Simulation summary

At the PET-MAD-S 1.6+D3(BJ) (machine-learned potential) level, rhombohedral InGa₃O₆ (space group R3) (-1.5% uniaxial strain along [0001]) shows a volume of 10.2 Å³ per atom.
Experimentally, Sr2PdO3 (Immm) has a volume of 15.10 Å³/atom (diffraction). According to DFT-PBE, orthorhombic Sr₂PdO₃ (space group Immm) has a volume of 15.5 Å³ per atom.
At the rev-vdW-DF2 level, trigonal WMoSe₃Te (space group P3m1) (+0.8% biaxial strain in the (0001) plane) shows a volume of 21.9 Å³ per atom.
At the DFT-PBEsol level, orthorhombic TaNb₃O₈ (space group Cmmm) shows a volume of 11.7 Å³ per atom.
At the MACE-MPA-0 (machine-learned potential) level, monoclinic Li₂Au₃Cl₆ (space group C2/m) (at 1.5 GPa) shows a volume of 22.6 Å³ per atom.
Measurements on unstrained CoFe (Pm-3m) find a volume of 11.66 Å³/atom (diffraction). At the MEAM (force field) level, B2 CoFe (space group Pm-3m) (-1% biaxial strain in the (001) plane) shows a volume of 11.6 Å³ per atom.
According to PET-MAD-S 1.6 (machine-learned potential), delafossite AgTaN₂ (+0.5% biaxial strain in the (11-20) plane) has a volume of 13.6 Å³ per atom.
According to DFT-r2SCAN, trigonal CuIn₂ (space group P3̄m1) (at 4 GPa) has a volume of 19.4 Å³ per atom.
At the DFT-PBE level, CsKFe4As4 (space group Cmmm) shows a volume of 21.2 Å³ per atom.
At the vdW-DF-C09 level, trigonal PdNiAu₂Sn₄ (space group P3̄m1) shows a volume of 20.5 Å³ per atom.
Experiment gives unstrained AlCl3 (C2/m) a volume of 22.09 Å³/atom (diffraction). At the PET-MAD-S 1.6+D3(BJ) (machine-learned potential) level, AlCl3 (space group C2/m) (-2.4% biaxial strain in the (001) plane) shows a volume of 21.2 Å³ per atom.
According to DFT-PBEsol, RhCuAl2 (space group P2/m) has a volume of 13.5 Å³ per atom.
Measurements on NaMnO2 (C2/m) find a volume of 10.70 Å³/atom (diffraction). According to MACE-MPA-0 (machine-learned potential), alpha-NaMnO2 (space group C2/m) (remark: not the ground state) has a volume of 11.5 Å³ per atom.
At the PET-OMat-S (machine-learned potential) level, orthorhombic ReSnS₂Te₂ (space group Imm2) (+1% biaxial strain in the (100) plane) shows a volume of 29.1 Å³ per atom.
At the AM05 level, cubic Ba₂ZrTiO₆ (space group Fm3̄m) shows a volume of 13.6 Å³ per atom.
As measured, LiCl (Fm-3m) has a volume of 17.00 Å³/atom (diffraction). At the PET-OMAD-S (machine-learned potential) level, rock-salt LiCl shows a volume of 16.2 Å³ per atom.
At the MACE-MPA-0 (machine-learned potential) level, trigonal Cu₂RhPt (space group P3m1) shows a volume of 13.7 Å³ per atom.
At the DFT-PBEsol level, orthorhombic Au₂Se₃ (space group Fdd2) shows a volume of 22.6 Å³ per atom.
According to DFT-PBE, CrFe3O6 (space group R3) has a volume of 10.1 Å³ per atom.
According to PET-OMat-S (machine-learned potential), tetragonal Cd₃F₂Br₄ (space group I4/mmm) (at 4.5 GPa) has a volume of 27.8 Å³ per atom.
Experimentally, unstrained LiBiO2 (Ibam) has a volume of 14.51 Å³/atom (diffraction). At the PBE+D3(BJ) level, LiBiO2 (space group P4mm) (+3% biaxial strain in the (100) plane) shows a volume of 14.1 Å³ per atom.
According to DFT (LDA), rhombohedral InGaNAs (space group R3m) has a volume of 18.5 Å³ per atom.
According to DFT-PBEsol, rhombohedral Mo₂CSi (space group R3̄m) has a volume of 12.6 Å³ per atom.
Experiment gives unstrained HfO2 (P21/c) a volume of 11.53 Å³/atom (diffraction). According to DFT-PBE, rutile HfO₂ (-1.5% biaxial strain in the (001) plane) has a volume of 12.6 Å³ per atom.
At the DFT-PBEsol level, RuMoN2 (space group R-3m) (at 8 GPa) shows a volume of 9.4 Å³ per atom.
According to MACE-MPA-0 (machine-learned potential), tetragonal TaVSe₅ (space group I4mm) has a volume of 37.4 Å³ per atom.
At the DFT-PBE level, trigonal ReMoWSe₉ (space group P3m1) shows a volume of 30.9 Å³ per atom.
According to rev-vdW-DF2, VSn2S6 (space group P-3m1) (at 3 GPa) has a volume of 19.7 Å³ per atom.
At the DFT-PBEsol level, Pt2Pd2GeSi (space group Pmmm) shows a volume of 15.8 Å³ per atom.
In the lab, SiC (P63mc) shows a volume of 10.36 Å³/atom (6-layer polytype, diffraction). According to PBE+D3, 6H-SiC (space group P63mc) (started as P63mc) has a volume of 10.4 Å³ per atom.
According to EAM (force field), rhombohedral WCu (space group R3̄m) has a volume of 15.1 Å³ per atom.
At the MACE-MPA-0 (machine-learned potential) level, tetragonal MgAl₂ZrO₆ (space group P4/mmm) shows a volume of 9.7 Å³ per atom.